formula & space group & system & lab value & functional & remark & highest-frequency Γ mode without LO–TO splitting [1/cm] \\
\hline
triclinic Al₅NiCu₂Co₂ & P1̄ & - & - & MACE-MPA-0 (machine-learned potential) & without LO-TO splitting & 348 \\
Fe3RhSi4 & R3 & - & - & HSE06 & doubtful; without LO-TO splitting & 430 \\
4H-Ge & - & strained +4.5% in shear between [0001] and [112̄0] & unstrained Ge (diamond, Fd-3m): highest zone-centre phonon = 300.6 cm⁻¹ (Raman) & Tersoff (force field) & without LO-TO splitting & 339 \\
monoclinic C₅FeO₅ & C2/c & at p = 4.5 GPa & C5FeO5 (C2/c) at ambient pressure: highest zone-centre phonon = 2116 cm⁻¹ (120 K, Raman spectroscopy) & PET-OMAD-S+D3(BJ) (machine-learned potential) & without LO-TO splitting & 2122 \\
tetragonal Pd₅MnSb & P4/mmm & - & - & r²SCAN & without LO-TO splitting & 217 \\
orthorhombic CuNiCoZr & Pmmm & - & - & PBEsol & without LO-TO splitting & 254 \\
rhombohedral FeY₈Sb₃Te₄ & R3̄m & - & - & MACE-MPA-0 (machine-learned potential) & without LO-TO splitting & 167 \\
monoclinic Sc₆Se₅ & C2/m & - & - & r²SCAN & without LO-TO splitting & 268 \\
CoNi2Ga & P4/mmm & -2% biaxial strain in the (001) plane & - & SevenNet-l3i5 (machine-learned potential) & without LO-TO splitting & 292 \\
beta-InSe & P63/mmc & at 0.5 GPa & InSe (P63/mmc) at ambient pressure: highest zone-centre phonon = 227 cm⁻¹ (micro-Raman at room temperature) & LDA & without LO-TO splitting & 237 \\
tetragonal Ag₃PdSc₄ & P4/mmm & - & - & PBEsol & without LO-TO splitting & 236 \\
MnCoPt2Ni2 & P2/m & - & - & PET-OMat-S (machine-learned potential) & without LO-TO splitting & 269 \\